DFT results

| Formula | Symmetry | Case | experiment | Theory | Remark | Result |
|---|---|---|---|---|---|---|
| GaKO2 | Pna21 | - | - | hybrid DFT (HSE06) | - | calculated smallest direct gap 4.884 eV |
| ZnLiPSe4 | I-4 | - | - | DFT (r2SCAN) | - | mean electron mass 1.03 m_e |
| PtCaGeH | P4/nmm | - | - | DFT (r2SCAN) | - | volume 16.4 Å³/atom |
| yavapaiite-type BaGeP2O8 | - | - | - | DFT (r2SCAN) | - | energy of formation -2.62 eV/atom |
| Cd5SnS2Te4 | Cm | - | - | HISS+SOC | - | calculated band gap 0.00 eV |
| LaYBi2 | R-3m | +1% biaxial strain in the (10-10) plane | - | HSE12 | without LO-TO splitting | top optical phonon 161 cm-1 |
| Cd3Hg2S2Te3 | Imm2 | - | - | DFT (r2SCAN) | without LO-TO splitting | top optical phonon 251 cm-1 |
| Mg5S3Se2 | Cm | +2.4% biaxial strain in the (001) plane, other dimensions held | - | hybrid DFT (HSE06) | - | calculated smallest direct gap 3.692 eV |
| SrNaSCl | R3m | - | - | DFT (PBEsol) | - | energy of formation -1.92 eV/atom |
| Ga3AgSc2 | Pmm2 | at p = 4 GPa | - | DFT (r2SCAN) | - | lowest optical phonon at the zone centre (negative if imaginary) 84.49 cm⁻¹ |
| TaMoN | P4/nmm | - | - | WC | - | density of states within about 0.2 eV of the Fermi level 0.562 states/eV per atom |
| Sr3Ca3Pt3AgAu2 | C2 | - | - | SevenNet-0 (machine-learned potential) | - | bulk modulus 50 GPa |
| Al2GaCuCa | I4mm | - | - | DFT (r2SCAN) | - | energy of formation -0.43 eV/atom |
| LaNbO4 | P2/c | - | LaNbO4 (monoclinic, C2/c): density = 5.906 g/cm³ (powder, X-ray density, XRD unit cell) | DFT (r2SCAN) | - | density 5.949 g/cm³; mean distance to the nearest neighbour 1.995 Å; lattice constant a 5.296 Å; lattice constant b 5.705 Å; lattice constant c 5.494 Å; β of the conventional cell 95.77 ° |
| Mo4W3Ta2 | P-3m1 | - | - | DFT (PBEsol) | - | phonon-limited resistivity at 300 K 6.2 μΩ cm |
| NiCu2Sn | P4/mmm | - | - | WC | - | calculated band gap 0.00 eV |
| Y2CuAl | P4/mmm | - | - | hybrid DFT (HSE06) | - | volume 22.5 Å³/atom |
| BiLi2Rb4Sb | Amm2 | +3% uniaxial deformation along [001], cell otherwise fixed | - | DFT (r2SCAN) | - | lowest optical phonon at the zone centre (negative if imaginary) 41.42 cm⁻¹ |
| ZnAu2Sr2Si5 | Amm2 | +1% uniaxial deformation along [100], cell otherwise fixed | - | DFT (PBEsol) | - | lowest optical phonon at the zone centre (negative if imaginary) 69.27 cm⁻¹ |
| Al4Ir5Ge | P4/mmm | +1% strain applied along the [110] axis | - | hybrid DFT (HSE06) | doubtful | density of states within about 0.2 eV of the Fermi level 0.191 states/eV per atom |
| Sn2Zn2SeTe3 | R3m | - | - | r2SCAN+rVV10 | - | volume 28.5 Å³/atom |
| Ga2InCd3P3Se3 | Cm | - | - | hybrid DFT (HSE06) | - | mean distance from In to its 4 nearest neighbours 2.593 Å; mean distance from Ga to its 4 nearest neighbours 2.426 Å |
| MnBaCs2Br6 | P-3m1 | - | - | DFT (PBEsol) | - | mean electron mass 2.10 m_e |
| Zn2Rh3Sr | P6/mmm | - | - | AM05 | - | density of states within about 0.2 eV of the Fermi level 1.124 states/eV per atom |
| TcCsRb2O4 | I-4 | - | - | DFT (r2SCAN) | - | energy of formation -1.68 eV/atom |
| La2GeTiO6 | R-3 | - | - | DFT (r2SCAN) | - | volume 13.4 Å³/atom |
| MgHfN2 | R-3m | at 5 GPa | - | DFT (r2SCAN) | - | change in volume -2.340 % |
| beta-Lu2Si2O7 | - | - | volume = 12.51 Å³/atom (293 K, diffraction) | DFT (LDA) | - | volume 12.3 Å³/atom |
| SiSeS | P2/m | - | - | r2SCAN+D3(BJ) | - | volume 19.9 Å³/atom |
| Pt3YB2 | P6/mmm | - | - | PET-OMat-S (machine-learned potential) | - | lowest optical phonon at the zone centre (negative if imaginary) -72.67 cm⁻¹ |
| CaPtH2 | R-3m | - | - | AM05 | - | calculated band gap 0.78 eV |
| Y8Ru2CoNi | P422 | - | - | r2SCAN+rVV10 | - | energy of formation -0.19 eV/atom |